{"compound": "BiSbSeTe2", "system": "two-dimensional crystal", "method": "GLLB-SC", "theoretical band gap [eV]": 1.28}
{"compound": "SnO2", "space_group": "P3221", "method": "DFT-HSE06", "theoretical band gap [eV]": 3.13, "observed": "SnO2 (P42/mnm): band gap 3.64 eV"}
{"compound": "sodium copper iodide (Na3CuI4)", "space_group": "#166", "method": "DFT (LDA)", "theoretical band gap [eV]": 1.58}
{"compound": "potassium lutetium sulfide (KLuS2)", "space_group": "#166", "system": "(10-10) in-plane biaxial strain of +3%, no out-of-plane cell relaxation", "method": "DFT-r2SCAN", "theoretical band gap [eV]": 2.75, "observed": "KLuS2 (R-3m): optical gap 4.03 eV (at room temperature, by photoluminescence excitation, on Eu-doped single-crystalline platelets)"}
{"compound": "GeSiN2O", "space_group": "#4", "system": "(100) in-plane biaxial strain of +2.25%, no out-of-plane cell relaxation", "method": "DFT-PBE", "theoretical band gap [eV]": 3.15}
{"compound": "CoCu3 intermetallic", "space_group": "#65", "system": "(001)-plane biaxial strain: +3%", "method": "DFT-PBE", "theoretical band gap [eV]": 0.00}
{"compound": "Zn3SeTe2", "space_group": "I-4m2", "method": "B3LYP", "theoretical band gap [eV]": 2.38}
{"compound": "yttrium niobium oxide (YNbO4)", "space_group": "#65", "method": "GW (G0W0 from LDA)", "theoretical band gap [eV]": 3.75, "observed": "YNbO4 (monoclinic fergusonite, C2/c): band gap 4.56 eV (powder, 300 K, diffuse reflectance)"}
{"compound": "pyrolusite (MnO2)", "method": "DFT-r2SCAN", "theoretical band gap [eV]": 0.25, "observed": "band gap 0.25 eV (pyrolusite)"}
{"compound": "ordered Mg0.5Zn0.5O", "space_group": "#12", "method": "HSEsol", "theoretical band gap [eV]": 4.36, "observed": "Mg0.5Zn0.5O (alloy): band gap 4.5 eV (film)"}
{"compound": "ordered Ge0.25Si0.75O2", "space_group": "#65", "system": "(001)-plane biaxial strain: +1%", "method": "DFT (LDA)", "theoretical band gap [eV]": 3.69}
{"compound": "sodium gallium fluoride (NaGaF4)", "space_group": "#119", "method": "HSE06@PBE", "theoretical band gap [eV]": 6.89}